DFT results

DFT (PBEsol) gives ordered Zn0.5Hg0.5Te (P3m1) (biaxial ε_∥ = -3%, (11-20) plane) (remark: without LO-TO splitting) a top optical phonon of 193 cm-1.

PET-OMat-S (machine-learned potential) gives ordered In0.6Al0.4Sb0.6As0.4 (R3m) (remark: without LO-TO splitting) a top optical phonon of 336 cm-1.

DFT (r2SCAN) predicts that Y2ZnGeN4 (I-4) (on the lattice of Sc2ZnGeN4) (remark: without LO-TO splitting) has a top optical phonon of 790 cm-1.

PET-OMAD-S (machine-learned potential) gives hafnium gallium carbide (Hf2GaC) (R3m) (remark: without LO-TO splitting) a top optical phonon of 599 cm-1.

hybrid DFT (HSE06) predicts that ordered Hg0.25Zn0.75Se0.25Te0.75 (Pmm2) ([100]–[010] shear strain: +1.12%) (remark: without LO-TO splitting) has a top optical phonon of 192 cm-1.

DFT (PBEsol) predicts that magnesium cadmium mercury telluride (MgCdHgTe3) (Cm) (remark: without LO-TO splitting) has a top optical phonon of 246 cm-1.

DFT (LDA) gives alpha-ThSi2-type Ge2La (remark: without LO-TO splitting) a top optical phonon of 211 cm-1.

DFT (r2SCAN) gives indium phosphide (InP) (P4_2/mnm) (remark: without LO-TO splitting) a top optical phonon of 348 cm-1. Measurements on InP (zinc blende (B3), F-43m) find a highest zone-centre phonon of 306.9 cm⁻¹ (confocal micro-Raman).

DFT (r2SCAN) predicts that CGe5 (P-6m2) (fixed Si5C cell) (remark: without LO-TO splitting) has a top optical phonon of 710 cm-1.

HISS gives TaRu3Ga2 intermetallic (P4/mmm) (remark: without LO-TO splitting) a top optical phonon of 269 cm-1.

DFT (PBEsol) gives strontium selenide (SrSe) (P6_3/mmc) (remark: without LO-TO splitting) a top optical phonon of 183 cm-1.

hybrid DFT (HSE06) gives IrAgCu2 intermetallic (P4/mmm) (remark: without LO-TO splitting) a top optical phonon of 214 cm-1.

DFT (r2SCAN) gives ordered In0.6Al0.4N (I-4m2) (remark: without LO-TO splitting) a top optical phonon of 709 cm-1.

DFT (r2SCAN) gives Ag2Cl6GePb (R3) (remark: without LO-TO splitting) a top optical phonon of 265 cm-1.

DFT (PBEsol) gives Be2ZnCdS4 (Pc) (on the lattice of Be2ZnCdSe4) (remark: without LO-TO splitting) a top optical phonon of 468 cm-1.

DFT (PBEsol) gives Mg4Zn2S4TeSe (Cm) (+4.5% shear strain between [001] and [010]) (remark: without LO-TO splitting) a top optical phonon of 350 cm-1.